According to rev-vdW-DF2, AuBrS2 in C2221 has a cell volume per atom of 26.6 Å^3/atom.
At the HSE12s level, CuLi2 in I4/mmm shows a cell volume per atom of 15.5 Å^3/atom.
At the r²SCAN level, Al2HfTa in Cmmm shows a cell volume per atom of 17.5 Å^3/atom.
At the MACE-MPA-0 (machine-learned potential) level, HfTaZn in Fmmm shows a cell volume per atom of 17.8 Å^3/atom.
According to r²SCAN, Si2GeO6 in Cm has a cell volume per atom of 8.7 Å^3/atom.
According to SOGGA, GdCoSi in P4/nmm has a cell volume per atom of 16.9 Å^3/atom.
According to PET-MAD-S 1.6 (machine-learned potential), caesium hexabromoniobate(V) (CsNbBr6) in R-3m has a cell volume per atom of 37.8 Å^3/atom.
At the r²SCAN level, GeTa in Cmcm shows a cell volume per atom of 16.7 Å^3/atom.
According to HISS, MgIrZn2 in P4/mmm has a cell volume per atom of 14.5 Å^3/atom.
According to DFT-LDA, BiCdI6Rb in P312 (6 GPa) has a cell volume per atom of 34.9 Å^3/atom.
According to PET-OMAD-S (machine-learned potential), Hg2Sn2Sr in I4/mmm has a cell volume per atom of 27.6 Å^3/atom.
According to PET-OMat-S (machine-learned potential), AlInMn in Imma (remark: not the ground state) has a cell volume per atom of 18.5 Å^3/atom.
At the SevenNet-l3i5 (machine-learned potential) level, AuNi5Sn6 in R-3 ((0001) biaxial strain, ε = -1.5%) shows a cell volume per atom of 18.1 Å^3/atom.
At the vdW-DF3-opt1 level, W2V2Ge3Si5 in P4mm shows a cell volume per atom of 13.7 Å^3/atom.
At the HSE level, HfIn6Sc4Ti in I4/mmm ((001) biaxial strain, ε = +0.75%) (remark: doubtful) shows a cell volume per atom of 21.9 Å^3/atom.
According to r²SCAN+rVV10, Al2Ti5 in C2/m (6 GPa) has a cell volume per atom of 15.7 Å^3/atom.
At the rVV10 level, BiSbAs2 in R3m (-1% uniaxial strain along [1-100]) shows a cell volume per atom of 29.9 Å^3/atom.
According to r²SCAN, BiCs2LaS4 in P2/m has a cell volume per atom of 31.8 Å^3/atom.
According to r²SCAN+D3(BJ)-ATM, CGe2SiSn4 in Amm2 has a cell volume per atom of 24.8 Å^3/atom.
At the r²SCAN+SOC level, CuPbRh2 in Fm-3m shows a cell volume per atom of 15.3 Å^3/atom.
At the GGA-PBEsol level, Al2GaInPSb3 in Amm2 shows a cell volume per atom of 28.0 Å^3/atom.
According to SevenNet-l3i5 (machine-learned potential), CaAlGeH in P3m1 has a cell volume per atom of 18.1 Å^3/atom.
According to AM05, F6HfMn in R-3 has a cell volume per atom of 17.2 Å^3/atom.
At the DFT-LDA level, chalcopyrite lithium indium disulfide shows a cell volume per atom of 21.6 Å^3/atom. Experiment gives LiInS2 (Pna21) a volume of 22.43 Å³/atom (diffraction).